Calculated properties

At the r2SCAN level, Mg2PdP (Fm-3m) shows a magnetization M of 0.00 μB/atom.
At the PBE level, CdCu4Zr (F-43m, no. 216) shows a magnetization M of 0.00 μB/atom.
According to r2SCAN, Nb2HgCTe2 (P-3m1, no. 164) has a mean atomic volume of 22.3 A^3/atom.
According to r2SCAN+rVV10, CrMn2I7 (R-3m, no. 166) has a magnetization M of 1.30 μB/atom.
According to PBEsol+DMFT at 600 K, BaNd2NiO5 (Immm) (remark: 4f levels left out) has a proportion of states on the magnetic ions at that gap's poorer edge of 0.0 %.
When Zn2CaN2 (P-3m1) is measured, the band gap is 1.9 eV (crystalline Zn2CaN2, powder, 300 K, optical absorption). According to evGW0 from r2SCAN, Zn2CaN2 (P-3m1, no. 164) has an E_g^dir (evGW₀) of 2.05 eV.
According to r2SCAN, Ga7Ni9 (Immm, no. 71) has a shear modulus μ of 43.1 GPa and a tensile modulus of 120 GPa.
According to r2SCAN+rVV10, GaSO4F (Cm, no. 8) has a lowest Γ-point optical vibrational wavenumber of 99 cm^-1 and a maximum phonon frequency ω_max at Γ (with NAC) of 1223 cm^-1.
According to PBE, Zr6BSe3 (P6322, no. 182) has a mean atomic volume of 20.4 A^3/atom.
At the r2SCAN level, Eu2O2Br (P-3m1, no. 164) shows a mean atomic volume of 20.2 A^3/atom.
According to r2SCAN0, BaClF (barium fluorochloride) (F-43m, no. 216) has a magnetization M of 0.00 μB/atom.
According to a learned potential, which relaxed it where DFT didn't, AlMn3Ca (I4mm, no. 107) has a relaxed volume (MLIP only) of 19.14 A^3/atom, a formation energy from geometry optimization with a machine learning interatomic potential alone of 0.182 eV/atom and a MLIP E_hull (MLIP-relaxed structure) of 301 meV atom⁻¹.
According to HSE06, Bi5Y3Se12 (Cm, no. 8) has a calculated direct gap E_g^dir of 1.85 eV.
At the r2SCAN level, NiGdBC (P4/nmm, no. 129) shows a relative increase in magnetic moments upon 1% volume expansion of 0.02 %.
At the r2SCAN level, Pd2NaSb2 (I4/mmm, no. 139) shows a calculated VBM–CBM gap of 0.00 eV.
At the r2SCAN+rVV10 level, Pt2Mn4YGe2 (I4/mmm, no. 139) shows a density of 9.41 g/cm3, a formation energy ΔE_cp relative to the most competing phases of 42 meV atom⁻¹, a cohesive energy (E_coh) of 4.91 eV/atom and an electronic DOS g(E_F) of 0.50 per eV per atom.